First-principles data

| Crystal | Space group | Method | Result | experimental value |
|---|---|---|---|---|
| alpha-Ca(BH4)2 | Fddd | DFT-r2SCAN | electric field gradient (EFG) V_zz at calcium nuclei -0.78 ×10²¹ V/m²; (V_xx − V_yy)/V_zz at the Ca site 0.54; absolute value of eQV_zz/h at the calcium nucleus 0.773 MHz; Ca NQR frequency ν_NQR (highest line) 0.161 MHz; electric field gradient (EFG) V_zz at boron nuclei -0.24 ×10²¹ V/m²; (V_xx − V_yy)/V_zz at the B site 0.82 | - |
| orthorhombic YMgIr | Pnma | DFT-r2SCAN | wavelength at the reflectance minimum 420 nm; dip reflectance 52 % | - |
| cubic AgAl7 | Fm-3m | DFT-r2SCAN | shear modulus G 46.6 GPa; E-modulus 120 GPa; Poisson coefficient 0.29; crystal density 3.82 g cm⁻³; bulk modulus of elasticity 94.1 GPa; elastic anisotropy (universal index) 0.19 | - |
| orthorhombic Rh5GaSn2 | Pbam | DFT-r2SCAN | calculated band gap E_g 0.00 eV | - |
| tetragonal RhAuBi4 | P4/mmm | r²SCAN+rVV10 | shear modulus G 23.4 GPa; E-modulus 64.3 GPa; Poisson coefficient 0.38; crystal density 11.9 g cm⁻³; bulk modulus of elasticity 86.4 GPa; elastic anisotropy (universal index) 0.92 | - |
| tetragonal La8Sn5Sb | I-4 | DFT-r2SCAN | density of states at the Fermi energy 0.87 per eV per atom | - |
| rhombohedral Ni2PdSn4 | R-3m | DFT-r2SCAN | number of electrons in occupied 5p states per Sn atom 2.6; occupied Sn 5p band center relative to the Fermi level -3.57 eV | - |
| orthorhombic Y2NiB10 | Pbam | DFT-r2SCAN | 4d-projected local density of states at the Fermi level per eV per yttrium atom 0.31; 3d-projected local density of states at the Fermi level per eV per nickel atom 0.39; 2p-projected local density of states at the Fermi level per eV per boron atom 0.091 | - |
| monoclinic La3Zn2Ge4 | C2/m | DFT-r2SCAN | real part of the relative permittivity at 633 nm 0.23; imaginary part of the dielectric function at 633 nm 18 | - |
| monoclinic K3TiCl6 | P2_1/c | r²SCAN+U+rVV10 | cell volume per atom 26.6 A^3/atom | - |
| Mg2PN3 | Cmc21 | GW (G₀W₀@r²SCAN) | calculated smallest direct gap 6.60 eV; Z factor at the valence band edge 0.80; CBM quasiparticle weight Z 0.83 | - |
| Sc6SnSb2Se3 | C2/m | DFT-r2SCAN | CIE L* 69; a* 1; CIELAB b* (+ yellow, − blue) 3; C*_ab 3 | - |
| triclinic MnV(PO4)2 | P1 | r²SCAN+U | pressure coefficient of the band gap dE_g/dP -6.7 meV/GPa; calculated band gap volume deformation potential 0.90 eV; calculated direct band gap deformation potential ∂E_g,dir/∂ln V 0.85 eV; relative change in magnetic moment per unit volumetric strain, (dM/M)/(dV/V) 0.18; bulk modulus of elasticity 135 GPa | - |
| InO2H | Pnnm | DFT-r2SCAN | cell volume per atom 9.8 A^3/atom | InO2H (Pmn21): volume 9.80 Å³/atom (diffraction) |
| rhombohedral ZnCr(BO3)2 | R-3 | r²SCAN+U | bulk modulus B 181 GPa | - |
| rhombohedral Sr3Pt8Bi | R3m | DFT-r2SCAN | first-neighbor distance r(Pt–Pt) 2.73 Å; NN Pt–Bi separation 2.93 Å; NN Sr–Pt separation 3.14 Å | - |
| orthorhombic TcOCl2 | Immm | r²SCAN+rVV10 | average partial charge on technetium by Bader partitioning 1.83 e; average partial charge on oxygen by Bader partitioning -0.91 e; average partial charge on chlorine by Bader partitioning -0.46 e | - |
| monoclinic Co3Ir2 | P2/c | DFT-r2SCAN | net spin moment 1.31 μB per atom | - |
| C18H18CoN4O6 | P-1 | r²SCAN+rVV10 | electric field gradient (EFG) V_zz at cobalt nuclei -13.9 ×10²¹ V/m²; (V_xx − V_yy)/V_zz at the Co site 0.71; absolute value of eQV_zz/h at the cobalt nucleus 142 MHz; Co NQR frequency ν_NQR (highest line) 28.7 MHz | - |
| monoclinic GaSe2 | Pm | r²SCAN+rVV10 | NN Ga–Se separation 2.36 Å; first-neighbor distance r(Se–Se) 2.37 Å | - |
| La6CP2S3 | C2/m | r²SCAN+rVV10 | CIE L* 55; a* -5; CIELAB b* (+ yellow, − blue) -5; C*_ab 7 | - |
| orthorhombic La2SnP | Cmcm | r²SCAN+rVV10 | NN La–P separation 2.87 Å; first-neighbor distance r(Sn–Sn) 2.97 Å | - |
| CaMg2Au2In2 | R-3m | DFT-r2SCAN | 11 component of the elastic stiffness tensor in Voigt notation 131 GPa; 12 component of the elastic stiffness tensor in Voigt notation 66.1 GPa; 13 component of the elastic stiffness tensor in Voigt notation 33.6 GPa; 33 component of the elastic stiffness tensor in Voigt notation 44.1 GPa; 44 component of the elastic stiffness tensor in Voigt notation 23.6 GPa; 14 component of the elastic stiffness tensor in Voigt notation -4.2 GPa | - |
| trigonal Rb3Mg2CdF9 | P-3m1 | DFT-r2SCAN | average Bader volume per Rb atom 22.2 Å^3; average Bader volume per Mg atom 4.6 Å^3; average Bader volume per Cd atom 13.5 Å^3; average Bader volume per F atom 14.2 Å^3 | - |